We ran SCAN+rVV10 on silica (No. 122) and found that its mean atomic volume is 15 Å³/atom. Experiment gives SiO2 (P3221) a volume of 12.55 Å³/atom (diffraction).
We ran HSE06 hybrid DFT on Cs₄OBrI (No. 107) and found that its theoretical electronic band gap is 1.9 eV.
When Ag₂Si (No. 129) is calculated with vdW-DF3-opt1 (remark: without LO-TO splitting), the highest Γ-point phonon frequency is 292 cm-1.
When Pd₂CdCu₃ (No. 123) is calculated with r2SCAN meta-GGA, the density of electronic states g(E) within roughly 0.2 eV on either side of the Fermi level is 0.276 states/eV per atom, the orientationally averaged unscreened plasma frequency is 6.340 eV, the bare in-plane plasma frequency ωp,ab is 6.592 eV, the unscreened plasma frequency along c is 5.805 eV, the mean ρ0 × λ over crystal directions is 10.88 10⁻¹⁶ Ω m² and the basal-plane resistivity scaling figure of merit (ρ0λ) is 9.940 10⁻¹⁶ Ω m².
When SnGeSSe (No. 160) is calculated with DFT (PBEsol) (remark: doubtful: it relaxed to a cell whose proportions differ from the given one's by over 8%), the lowest zone-center optical phonon frequency (negative if imaginary) is 61.77 cm-1.
We ran DFT (PBEsol) on ScInN₂ (No. 160) ((0001) biaxial strain, ε = -1%) and found that its energy relative to the unstrained structure is 2.694 meV per atom and its ⟨σ∥⟩ (tension positive) is -2.787 GPa.
We ran DFT (PBEsol) on Sc₄Pd₃PtBi₄ (No. 215) and found that its G_Hill is 42.20 GPa, its polycrystalline Young's modulus (Hill) is 111.0 GPa, its stiffness matrix element C11 is 147.4 GPa, its stiffness matrix element C12 is 76.36 GPa, its stiffness matrix element C44 is 47.36 GPa and its VRH Poisson's ratio is 0.315.
We ran r2SCAN meta-GGA on Ti2CrN (P-3m1) and found that its speed of sound (shear waves, polycrystal) is 4.318 km s⁻¹ and its θD^el is 606.5 K.
When Rb₂SeCl₄IBr (No. 107) is calculated with PBEsol+D3(BJ)-ATM, the E_f is -1.3 eV/atom.
When CuAlSSe (No. 9) is calculated with WC (remark: doubtful: it includes the strain energy of another functional's geometry), the E_f is -0.7 eV/atom.
When TaW₃Mo₄ (No. 47) ((100) biaxial strain, ε = -1.5%) is calculated with r2SCAN meta-GGA (remark: doubtful), the energy relative to the unstrained structure is 13.28 meV per atom.
When AuPd₄ (No. 139) is calculated with HSEsol (remark: without LO-TO splitting), the highest Γ-point phonon frequency is 210 cm-1.